According to r2SCAN+rVV10, AsAu3Cs3Sb (R-3m) has an average volume per atom of 34 Å^3/atom.

At the DFT (r2SCAN) level, F6TaTl (R-3m) shows an average volume per atom of 17 Å^3/atom.

According to DFT (r2SCAN), NbSiTa (Fmmm) has an average volume per atom of 16 Å^3/atom.

According to DFT (r2SCAN), AuBi2I (R-3m) has an average volume per atom of 33 Å^3/atom.

At the DFT (PBE) level, FeHfTa4O13 (Amm2) shows an average volume per atom of 14 Å^3/atom.

At the r2SCAN+rVV10 level, CaEu3Se4 (Cmmm) shows an average volume per atom of 28 Å^3/atom.

According to r2SCAN+U, MnNi2O6Te (R3) has an average volume per atom of 11 Å^3/atom.

At the DFT (r2SCAN) level, Na3CoO3 (P-1) shows an average volume per atom of 14 Å^3/atom. Experiment gives Na3CoO3 (P-1) a volume of 13.78 Å³/atom (diffraction).

According to r2SCAN+U, AgCoCuF6 (Pc) has an average volume per atom of 13 Å^3/atom.

At the DFT (PBE) level, Cu4Si4Y3 (Immm) shows an average volume per atom of 17 Å^3/atom.

According to DFT (PBE), Cl2IRe3S3 (P-1) has an average volume per atom of 31 Å^3/atom.

According to DFT (r2SCAN), NaRh2B2 (Fddd) has an average volume per atom of 14 Å^3/atom.

At the DFT (r2SCAN) level, Ba2CdS3 (Pnma) shows an average volume per atom of 28 Å^3/atom. Experimentally, it has a volume of 27.77 Å³/atom (diffraction).

At the DFT (r2SCAN) level, Ca5N10Ti2 (I4/mmm) shows an average volume per atom of 14 Å^3/atom.

At the r2SCAN+rVV10 level, Br5Cs3Cu2 (P21/m) shows an average volume per atom of 35 Å^3/atom. As measured, Br5Cs3Cu2 (Pnma) has a volume of 35.68 Å³/atom (diffraction).

According to DFT (r2SCAN), AuLiSb (F-43m) has an average volume per atom of 21 Å^3/atom.

At the DFT (r2SCAN) level, F3GeRb (R3c) shows an average volume per atom of 20 Å^3/atom.

At the DFT (r2SCAN) level, NaLi3Si4F20 (I41/a) shows an average volume per atom of 11 Å^3/atom.

According to DFT (r2SCAN), Al13Ce3Fe2 (P-4m2) has an average volume per atom of 19 Å^3/atom.

At the DFT (r2SCAN) level, Ti2Co3Si2 (R3m) shows an average volume per atom of 13 Å^3/atom.

According to DFT (r2SCAN), Ag6F10Mg3 (Cmmm) has an average volume per atom of 14 Å^3/atom.

At the DFT (r2SCAN) level, GeRuTi (Ima2) shows an average volume per atom of 15 Å^3/atom.

According to r2SCAN+rVV10, Cu13Se16Ti5 (I-42m) has an average volume per atom of 21 Å^3/atom.

At the DFT (r2SCAN) level, BiLuPdRh (F-43m) shows an average volume per atom of 19 Å^3/atom.